Sn7Nb10 (space group P-31m), neutral Nb_i center, 34-atom cell by r²SCAN+rVV10 => density of electronic states g(E) within roughly 0.4 eV on either side of the Fermi level 0.583 states/eV per atom
IrCa4 (space group I41/amd), Ru_Ir center, 1 in 6 by MACE-MPA-0 (machine-learned potential) => ΔE_sub 1.54 eV
Ti4Co7Ge3Si3 (space group R3m), Cu substituting for Co (12-fold site), 1 in 14 by DFT-r2SCAN => a 10.63 angstrom, cell parameter along the c axis 6.530 angstrom, doped-site bond distance d_avg, averaged over the 12 nearest neighbours 2.576 angstrom, relative variation of the volume per atom 0.567 %
CaPtPdGe2 (space group I-4m2) by DFT-HSE06 => density of electronic states g(E) within roughly 0.4 eV on either side of the Fermi level 0.409 states/eV per atom
AlCu2Ba (0 1 0) (space group Pmmn), 6.9 Å film by PET-MAD-S 1.6 (machine-learned potential) => surface energy 0.98 J/m2
V2Zr (10-10) (space group P63/mmc), 8.9 Å film by vdW-DF2 => density of electronic states g(E) within roughly 0.2 eV on either side of the Fermi level 1.497 states/eV per atom
LaCo2Zn5 (space group Immm), neutral La vacancy, 32-atom cell, from the pure elements by DFT-PBEsol => ΔE_f 4.45 eV
PtNb, (100) film, about 9 Å thick, with V for the outermost Nb by DFT-PBEsol => total magnetic moment per atom 0.16 μB per atom
titanium trialuminide (space group I4/mmm), Sc_Al center (site 2 of 5), 8.33% Sc by HISS => density of electronic states g(E) within roughly 0.4 eV on either side of the Fermi level 0.360 states/eV per atom
romarchite (stannous oxide), Lu_Sn center, 1 in 16 by DFT-r2SCAN (remark: doubtful: it includes the strain energy of another functional's geometry) => ΔE_sub -3.18 eV
Sn4HfS9Se (space group Cm) by SG4 (remark: doubtful) => electron effective mass m* 0.83 m₀
α-cristobalite germanium oxide (1 0 1) (space group P41212), 4.1 Å film by HISS => theoretical band gap 6.54 eV [expt.: bulk GeO2 (rutile, P42/mnm): band gap = 4.68 eV (10 K, optical absorption)]
CdPdMnTi (space group Pmmm) by DFT-r2SCAN (remark: doubtful) => mean atomic volume 16.5 Å3/atom
ZnNiCoGe (1 1 0) (space group F-43m), 8.1 Å film by DFT-r2SCAN => vacuum work function 4.76 eV
ZnCaPH (11-20) (space group P63mc), 7.9 Å film by DFT-r2SCAN => ionization potential 4.29 eV
ordered In0.25Ga0.75P0.5Sb0.5 (space group P-4m2), B_Ga center (next to 4 Sb), 1 in 12 by optB88-vdW => ΔE_sub 1.50 eV
aluminium (10-10) (space group R-3m), 10.7 Å film by HISS => density of electronic states g(E) within roughly 0.2 eV on either side of the Fermi level 0.366 states/eV per atom
Co8NbTa2Ti (space group Pmm2), neutral V_Co center (site 1 of 4), 24-atom cell by r²SCAN+rVV10 (remark: doubtful) => density of electronic states g(E) within roughly 0.4 eV on either side of the Fermi level 1.163 states/eV per atom, electron spin polarization in an energy window around E_F -5.35 %, total spin magnetic moment of the cell 22.11 μ_B, maximum atom-resolved spin moment 1.610 μ_B
AgBa2SbO6 (space group I4/m), neutral V_O center (5-fold site), 50-atom cell by DD-r²SCANH => theoretical widest gap in the density of states around E_F 1.126 eV, theoretical occupied-unoccupied gap 0.670 eV
AlPd2Y2 (space group P4/mbm), neutral H_i center, 30-atom cell, from the pure elements by r²SCAN+SOC (remark: doubtful: it includes the strain energy of another functional's geometry) => ΔE_f -0.28 eV
AuAg3S2 (0 1 0) (space group Ibam), 19.0 Å film by DFT-r2SCAN => ionization potential 4.96 eV
MnCr2O8 (space group P-3) by HISS => theoretical band gap 3.36 eV
AlNb4SiC2 (11-20) (space group P-6m2), 7.8 Å film by DFT-HSE06 (remark: doubtful: it includes the strain energy of another functional's geometry) => surface energy 2.72 J/m2
ordered Cd0.75Zn0.25Te (space group Pmc21) by SOGGA => electron effective mass m* 0.06 m₀